[r2SCAN] PbCaLi in P6̄m2, hexagonal: volume per atom = 25.8 A^3/atom; vs measured: volume = 25.73 Å³/atom (293 K, diffraction)
[r2SCAN] stannite SnCdCu₂Te₄: volume per atom = 30.2 A^3/atom
[r2SCAN] Pt₃Ta in Pmmn, orthorhombic: volume per atom = 15.6 A^3/atom; vs measured: volume = 15.39 Å³/atom (diffraction)
[r2SCAN+rVV10] Cd₄Se₃S in I4̄2m, tetragonal: volume per atom = 27.5 A^3/atom
[r2SCAN] BaSn3O4 in P-62c: volume per atom = 19.5 A^3/atom
[r2SCAN] Pt₅Ni in Cmmm, orthorhombic: volume per atom = 14.7 A^3/atom
[r2SCAN+rVV10] calcio-olivine (Ca₂SiO₄): volume per atom = 13.6 A^3/atom; vs measured: volume = 14.02 Å³/atom (diffraction)
[r2SCAN] Mg2Pd7Hg3 in I4/mmm: volume per atom = 16.4 A^3/atom
[r2SCAN] PdTa₂ in Fmmm, orthorhombic: volume per atom = 16.7 A^3/atom
[r2SCAN] Nd3AuO in Cmcm: volume per atom = 23.7 A^3/atom
[r2SCAN+U+rVV10] Ge2Te3 in C2/m: volume per atom = 35.3 A^3/atom
[r2SCAN+rVV10] InZr₂Sc in P4/mmm, tetragonal: volume per atom = 22.2 A^3/atom
[r2SCAN+rVV10] Cu₂CaS₂ in P3̄m1, trigonal: volume per atom = 16.9 A^3/atom
[r2SCAN+rVV10] AgSbTe2 in P4/mmm: volume per atom = 27.7 A^3/atom; vs measured: volume = 27.91 Å³/atom (293 K, diffraction)
[r2SCAN] Al₃Mn in Pm3̄m, cubic: volume per atom = 14.8 A^3/atom
[r2SCAN] Ag2AsSe3 in Imm2: volume per atom = 25.8 A^3/atom